{"compound": "Ru5Pt3", "space_group": "P-6m2", "method": "DFT-r2SCAN", "average volume per atom [Å³ per atom]": 14}
{"compound": "ScTi3C4", "space_group": "#65", "method": "revPBE", "electronic DOS in a window of about ±0.2 eV centered on the Fermi energy [states/eV per atom]": 0.271}
{"compound": "Ca3Ga", "space_group": "#225", "system": "at 6 GPa", "method": "r2SCAN+D4", "electronic DOS in a window of about ±0.2 eV centered on the Fermi energy [states/eV per atom]": 0.718, "average band velocity magnitude at EF [10⁵ m/s]": 3.481}
{"compound": "ordered Mg0.5Zn0.5O", "space_group": "#156", "system": "-1% [0001] uniaxial strain", "method": "DFT-PBEsol", "remark": "without LO-TO splitting", "highest Γ-point phonon frequency [1/cm]": 538}
{"compound": "In3PAs2", "space_group": "#156", "system": "+2% [0001] uniaxial strain, lateral dimensions fixed", "method": "DFT-PBE", "remark": "without LO-TO splitting", "highest Γ-point phonon frequency [1/cm]": 282}
{"compound": "NbWS3Se", "space_group": "P3m1", "method": "PW91", "computed energy band gap [eV]": 0.0}
{"compound": "TiVO4", "space_group": "#47", "method": "CHGNet 0.3.0 (machine-learned potential)", "remark": "without LO-TO splitting", "highest Γ-point phonon frequency [1/cm]": 673}
{"compound": "LiPSe2", "space_group": "#9", "method": "WC", "computed Eg (direct) [eV]": 0.746}
{"compound": "ordered GaSe0.25S0.75", "space_group": "#156", "method": "GW (G0W0 from PBE)", "computed Eg (direct) [eV]": 2.443}
{"compound": "Nb2FeCo3", "space_group": "#194", "method": "WC", "electronic DOS in a window of about ±0.4 eV centered on the Fermi energy [states/eV per atom]": 1.410, "spin polarization ratio near the Fermi energy [%]": -2.33, "maximum spin magnetic moment on a single atom [Bohr magnetons]": 1.996}
{"compound": "In3PSb2", "space_group": "Cmcm", "method": "SCAN", "computed energy band gap [eV]": 0.0}
{"compound": "In2O3", "space_group": "#160", "method": "HSE06@PBE", "computed energy band gap [eV]": 2.0, "experimental value": "In2O3 (cubic, Ia-3): band gap = 2.8 eV (direct)"}
{"compound": "CaMg3H8", "space_group": "#71", "system": "at 6 GPa", "method": "DFT-PBEsol", "largest H–ligand distance in the first coordination shell [Å]": 2.251, "volume strain εV [%]": -10.43}
{"compound": "Ag2CuIn", "space_group": "P3m1", "system": "at 5 GPa", "method": "DFT-r2SCAN", "average volume per atom [Å³ per atom]": 17}
{"compound": "β-Si3N4", "space_group": "#176", "system": "-1.6% equibiaxial strain in (10-10)", "method": "DFT-PBEsol", "strain energy [meV atom⁻¹]": 8.048, "half-trace of the in-plane stress tensor (compression negative) [GPa]": -7.836}
{"compound": "Na2BiSbO6", "space_group": "#146", "system": "-1% equibiaxial strain in (0001)", "method": "SCAN", "remark": "doubtful: the cell isn't fully relaxed", "average volume per atom [Å³ per atom]": 13}
{"compound": "HfIr3", "space_group": "Pm-3m", "method": "DFT-r2SCAN", "electronic DOS in a window of about ±0.2 eV centered on the Fermi energy [states/eV per atom]": 0.644, "average band velocity magnitude at EF [10⁵ m/s]": 5.087}
{"compound": "Lu2Co3Al5", "space_group": "#72", "method": "DFT-PBE", "ΔEf [eV/atom]": -0.5}
{"compound": "La2Pt2GaAs", "space_group": "#44", "method": "DFT-PBEsol", "D_calc [g/cm^3]": 10.06, "average nearest-neighbor distance [Å]": 2.708, "lattice constant a [Å]": 4.121, "lattice parameter b [Å]": 4.194, "cell parameter along the c axis [Å]": 15.52, "mean Pt-site bond distance (CN = 3) [Å]": 2.496}
{"compound": "Pb2ZrTiO6", "space_group": "Amm2", "method": "DFT (LDA)", "lattice constant a [Å]": 3.992, "lattice parameter b [Å]": 7.954, "cell parameter along the c axis [Å]": 8.243, "D_calc [g/cm^3]": 8.241, "average nearest-neighbor distance [Å]": 2.032, "smallest separation between any lead atom and another atom [Å]": 2.443}
{"compound": "Si2N2O", "space_group": "Cmc21", "system": "-1% biaxial strain in the (100) plane", "method": "DFT-PBEsol", "lowest zone-center optical phonon frequency (negative if imaginary) [1/cm]": 191.0, "direction-averaged optical dielectric constant": 3.407, "long-wavelength refractive index n∞ averaged over polarisation directions": 1.846, "experimental value": "unstrained Si2N2O (Cmc21): refractive index = 1.855 (at 589 nm, middle principal value)"}
{"compound": "FeSe", "space_group": "Fm-3m", "method": "DFT (LDA)", "remark": "not the ground state", "total magnetic moment per atom [μB/atom]": 1.5}
{"compound": "ScTaO4", "space_group": "#31", "method": "SevenNet-l3i5 (machine-learned potential)", "lowest zone-center optical phonon frequency (negative if imaginary) [1/cm]": 22.34}
{"compound": "WPtNi", "space_group": "Imm2", "method": "DFT-PBEsol", "lattice constant a [Å]": 2.714, "lattice parameter b [Å]": 3.761, "cell parameter along the c axis [Å]": 7.988, "D_calc [g/cm^3]": 17.82, "average nearest-neighbor distance [Å]": 2.625, "shortest Pt–X distance (X in the first shell) [Å]": 2.617}
{"compound": "ZnZr2", "space_group": "I4/mmm", "method": "DFT (LDA)", "lowest zone-center optical phonon frequency (negative if imaginary) [1/cm]": 113.1}
{"compound": "CdSO4", "space_group": "#82", "method": "DFT-PBEsol", "remark": "without LO-TO splitting", "highest Γ-point phonon frequency [1/cm]": 1050}
{"compound": "YOBiS2", "space_group": "#129", "method": "MACE-MPA-0+D3(BJ) (machine-learned potential)", "elastic modulus C44 [GPa]": 17.69, "Hill-averaged Poisson ratio": 0.311, "polycrystalline P-wave velocity [km/s]": 4.487, "polycrystalline transverse sound velocity [km/s]": 2.348, "elastic Debye temperature θD [K]": 283.1}
{"compound": "AlBNAs", "space_group": "P-6m2", "system": "at 3 GPa", "method": "DFT-HSE06", "computed energy band gap [eV]": 0.0}
{"compound": "HgZn2SeTe2", "space_group": "#156", "system": "+3% equibiaxial strain in (10-10)", "method": "DFT-r2SCAN", "remark": "without LO-TO splitting", "highest Γ-point phonon frequency [1/cm]": 199}
{"compound": "Ga2AlN3", "space_group": "#146", "method": "DFT-HSE06", "computed Eg (direct) [eV]": 3.925, "experimental value": "Ga2AlN3 (alloy, P63mc): band gap = 4.09 eV (film, photoluminescence peak)"}
{"compound": "BaSr2Hf3O9", "space_group": "#164", "method": "DFT-PBEsol", "average volume per atom [Å³ per atom]": 14}
{"compound": "PtNi3Si4", "space_group": "Cmc21", "system": "-0.8% uniaxial strain along [010]", "method": "WC", "average volume per atom [Å³ per atom]": 13}